Calculated properties

| Formula | Space group | Case | Functional | Remark | Result | experiment |
|---|---|---|---|---|---|---|
| Nb₂Ta₂Hf₄SiGe₃ | C2 | - | DFT-HSE06 | - | density of states within about 0.4 eV of the Fermi level 0.356 states/eV per atom; energy of mixing from Hf2TaNbGe2 and Hf2TaNbSi2 in the Immm structure -0.242 meV/atom | - |
| Cd2SeS | Cmmm | - | Stillinger-Weber (force field) | - | energy of mixing from CdS and CdSe in the P42/mnm structure 2.794 meV/atom | - |
| Rb₂H₂SSe | Pm | - | optB88-vdW | - | hole mass (harmonic mean over directions) 0.889 m_e | - |
| ordered Ba₀.₅Sr₀.₅O₂ | Cmmm | ε_biax = -1% in the (100) plane | DFT-HSE06 | - | calculated band gap 4.19 eV | - |
| InSc₆N₇ | R3̄ | - | PET-OMat-S (machine-learned potential) | - | bulk modulus 187 GPa | - |
| Pt2CuZn | Pmm2 | - | rSCAN | - | density of states within about 0.2 eV of the Fermi level 0.364 states/eV per atom; mean Fermi velocity 7.241 10⁵ m/s | - |
| Cu₃GeS₄ | I4̄2m | - | DFT-r2SCAN | - | density 4.525 g/cm³; mean distance to the nearest neighbour 2.263 Å; lattice constant a 5.232 Å; lattice constant c 10.50 Å; mean distance from the Cu site to its 4 nearest neighbours 2.271 Å | - |
| AlInSbBi | Pmm2 | - | PET-MAD-S 1.6 (machine-learned potential) | - | energy of formation -0.13 eV/atom | - |
| As₄Se₄Br₃Cl | Cm | using the Sb₄Se₄Br₃Cl cell parameters | PET-MAD-S 1.6+D3(BJ) (machine-learned potential) | without LO-TO splitting | top optical phonon 300 cm-1 | - |
| NaKC₂N₂ | Pmc2₁ | - | DFT-r2SCAN | - | highest zone-centre vibration of the computed cell 2159 cm⁻¹ | - |
| BaGeF | R-3m | - | DFT (LDA) | - | volume 22.8 Å³/atom | - |
| alpha-quartz silicon dioxide | - | ε_biax = -1% in the (0001) plane | SCAN+rVV10 | - | volume 12.1 Å³/atom | unstrained SiO2 (P3221): volume = 12.56 Å³/atom (298 K, diffraction) |
| CuCo₄Nb₃ | I4/mmm | - | MACE-MPA-0 (machine-learned potential) | - | shear modulus (Hill average) 57.21 GPa; Young's modulus (Hill average) 156.4 GPa; elastic constant C11 264.8 GPa; elastic constant C12 115.7 GPa; elastic constant C13 199.0 GPa; elastic constant C33 265.4 GPa | - |
| copper(II) oxide (CuO) | P3m1 | - | DFT-r2SCAN | doubtful: a missing or small moment may come from starting with too little spin, or none | calculated band gap 0.00 eV | - |
| RuWTa₄ | P4/mmm | - | DFT-PBEsol | - | resistivity times mean free path, ρλ (in the basal plane) 9.246 10⁻¹⁶ Ω m²; resistivity times mean free path, ρλ (along c) 17.27 10⁻¹⁶ Ω m²; Poisson's ratio (Hill average) 0.343; longitudinal speed of sound in a polycrystal 4.650 km/s; transverse speed of sound in a polycrystal 2.271 km/s; elastic Debye temperature 298.3 K | - |
| ordered CdS₀.₂₅Se₀.₇₅ | R3m | ε_biax = -2% in the (0001) plane | DFT-HSE06 | without LO-TO splitting | top optical phonon 281 cm-1 | - |
| ordered Sr₀.₂₅Ca₀.₇₅S | R3̄m | - | SevenNet-0 (machine-learned potential) | - | shear modulus (Hill average) 30.10 GPa; Young's modulus (Hill average) 76.56 GPa; elastic constant C11 93.77 GPa; elastic constant C12 34.55 GPa; elastic constant C13 38.78 GPa; elastic constant C33 91.32 GPa | - |
| chalcopyrite Ga₀.₅Al₀.₅P | - | - | PET-OMat-S (machine-learned potential) | - | mean lattice thermal conductivity at 300 K 38.31 W/(m K); lattice thermal conductivity across the c axis at 300 K 39.06 W/(m K); lattice thermal conductivity along the c axis at 300 K 36.82 W/(m K); mean lattice thermal conductivity at 300 K with a single isotope of each element 39.02 W/(m K) | - |
| delafossite CuInO2 | R-3m | +3.6% shear strain between [11-20] and [1-100] | DFT (LDA) | - | lowest optical phonon at the zone centre (negative if imaginary) 123.8 cm⁻¹ | - |
| calcium monoaluminate (CaAl₂O₄) | Fd3̄m | - | MS0 | - | energy of formation -3.12 eV/atom | CaAl2O4 (P21/c): formation enthalpy = -556.18 kcal/mol, or -3.4455 eV/atom (298 K) |
| Al₂GaInP₂Sb₂ | P2 | - | revTPSS | - | energy of formation -0.17 eV/atom | - |
| Sn₃Ag₆AuCu₂ | C2/m | - | PET-OMAD-S (machine-learned potential) | - | elastic Debye temperature 175.6 K | - |
| Mo2IrNi | P4/mmm | - | DFT-r2SCAN | - | density 13.26 g/cm³; mean distance to the nearest neighbour 2.662 Å; lattice constant a 3.764 Å; lattice constant c 3.915 Å; mean distance from the Ir site to its 12 nearest neighbours 2.697 Å | - |
| Au2InGaSe4 | I-4 | - | DFT-PBEsol | - | calculated band gap 0.00 eV | - |
| Cu₂Fe₂Co | P2/m | - | DFT-HSE06 | - | density of states within about 0.4 eV of the Fermi level 0.336 states/eV per atom; spin polarisation near the Fermi level -37.54 %; largest spin moment on one atom 3.281 μB | - |
| bridgmanite (magnesium metasilicate) | Pnma | - | rigid-ion Morse (force field) | without LO-TO splitting | top optical phonon 952 cm-1 | MgSiO3 (R-3): highest zone-centre phonon = 802 cm⁻¹ (powder, 293 K, Raman spectroscopy) |
| CdPbSeTe | R3m | - | DFT-PBEsol | - | bulk modulus 56 GPa | - |
| HfZrBa₂O₆ | Fm3̄m | - | DFT-PBEsol | without LO-TO splitting | top optical phonon 806 cm-1 | - |
| sodium lanthanum disulfide (NaLaS₂) | R3̄m | - | DFT-r2SCAN | - | lowest optical phonon at the zone centre (negative if imaginary) 110.6 cm⁻¹; mean electronic relative permittivity 4.749; long-wavelength refractive index (mean over directions) 2.179; birefringence (extraordinary less ordinary index) -0.254 | - |
| Al₃RhIr₂ | Cmmm | ε_biax = -2% in the (001) plane | DFT-PBEsol | - | volume 13.1 Å³/atom | - |
| HgLi₂Br₄ | P4̄2m | - | DSH | - | calculated smallest direct gap 4.816 eV | - |
| TaNbGe3As | Cm | - | DFT-PBEsol | - | density of states within about 0.2 eV of the Fermi level 0.528 states/eV per atom | - |